GGA-PBEsol predicts that In5Sb4Bi (R3m) has a theoretical band gap of 0.00 eV.
r2SCAN+D4 predicts that a 2D sheet of ordered In0.75Ga0.25S has a theoretical band gap of 2.41 eV.
revPBE+D3(BJ) gives a 2D sheet of BiSbSe2Te (R3m) (layer count 1) a theoretical band gap of 0.99 eV. Experiment gives bulk BiSbSe2Te (tetradymite solid solution, R-3m) a band gap of 0.3 eV (77 K, scanning tunneling spectroscopy).
HSE06@PBE predicts that Cs2PbCdBrCl5 (Pmmm) has a theoretical band gap of 1.99 eV.
GGA-PBEsol gives Sc2YN3 (I4/mmm) a theoretical band gap of 0.00 eV.
r²SCAN predicts that the (100) face of Sc4YN5 (C2/m) (film 9.4 angstroms in thickness) has a theoretical band gap of 0.90 eV.
GGA-PBEsol gives cubic perovskite yttrium orthoaluminate a theoretical band gap of 2.82 eV.
HSE gives a sheet of ScBi3Sb4Se4Te8 a theoretical band gap of 1.23 eV.
PBE+D3 gives InAlN2 (P3m1) a theoretical band gap of 1.03 eV. In the lab, Al0.5In0.5N (alloy, wurtzite, P63mc) shows an optical gap of 2.56 eV (film, sputtered on sapphire, degenerate n-type 10^20-10^21 cm-3, Burstein-Moss shifted).
HSE06@PBE predicts that ordered InSe0.5S0.5 (R3m) has a theoretical band gap of 0.97 eV.
HSE predicts that a thin (101)-oriented layer of germanium oxide (thickness of about 7 Å, with substitution of the outermost O by S) has a theoretical band gap of 2.07 eV.
GGA-PBE predicts that the (11-20) face of Al2NP (P3m1) (film 3.5 angstroms in thickness) has a theoretical band gap of 2.65 eV.
RPBE predicts that the (11-20) face of InGaNAs (R3m) (film 7.1 angstroms in thickness) has a theoretical band gap of 0.22 eV.
GGA-PBE predicts that GaInAsSb (P3m1) has a theoretical band gap of 0.00 eV.
GGA-PBE gives the (110) face of indium (Fm-3m) (film 10.1 angstroms in thickness) a theoretical band gap of 0.00 eV. In experiments on bulk In (I4/mmm), the band gap is 0 eV (a metal, no gap).
PBE0@PBE predicts that the (10-10) surface of wurtzite CdS (P63mc) (10.9 Å film) has a theoretical band gap of 2.98 eV. In the lab, bulk CdS (wurtzite, P63mc) shows a band gap of 2.41 eV (300 K).
GGA-PBEsol predicts that Mo5WRe2 (P-4m2) has a theoretical band gap of 0.00 eV.
GGA-PBEsol predicts that In2Ga2AlAs3P2 (Cm) has a theoretical band gap of 0.59 eV.
BLYP gives VRu2IrO8 (Pm) a theoretical band gap of 0.00 eV.
LDA gives Sc2InGaO6 (R3) a theoretical band gap of 3.21 eV.
HSEsol predicts that In2Ga2P3As (Amm2) has a theoretical band gap of 1.35 eV.
GGA-PBEsol gives vanadium dioxide (I4_1/amd) a theoretical band gap of 0.00 eV. Experimentally, VO2 (P21/c) has a band gap of 0.6 eV.
GGA-PBE predicts that the (110) face of Ti3Nb2N5 (I4/mmm) (film 4.3 angstroms in thickness) has a theoretical band gap of 0.00 eV.
vdW-DF-C09 predicts that the (010) face of TiNb2N3 (Cmcm) (film 22.9 angstroms in thickness) has a theoretical band gap of 0.00 eV.
optB86b-vdW gives a 2D sheet of niobium oxide diiodide (C2) (3-layer) a theoretical band gap of 0.85 eV. Experiment gives NbOI2 (C2) an optical gap of 1.74 eV (nanostructure, 100 nm, optical absorption).
GGA-PBEsol predicts that Si2GeO6 (C222) has a theoretical band gap of 4.59 eV.
HSE predicts that zincblende aluminium phosphide has a theoretical band gap of 2.43 eV. As measured, it has a band gap of 2.45 eV (300 K).
PBE+D4 gives Zn8Se3STe4 (I-4m2) a theoretical band gap of 0.90 eV.
r2SCAN+D4 gives the (111) face of cubic diamond (carbon) (12.3 Å slab, dangling bonds saturated with H) a theoretical band gap of 3.14 eV. Measurements on bulk C (diamond, Fd-3m) find a band gap of 5.5 eV (300 K).
GGA-PBEsol predicts that the (010) surface of BiSbSTe2 (Pm) (6.3 Å film) has a theoretical band gap of 0.00 eV.
GGA-PBEsol predicts that the (001) surface of Na3HF2 (C2/m) (12.7 Å film) has a theoretical band gap of 3.89 eV.
HSE predicts that the (110) face of NiCu2 (Fm-3m) (film 11.3 angstroms in thickness) has a theoretical band gap of 0.00 eV.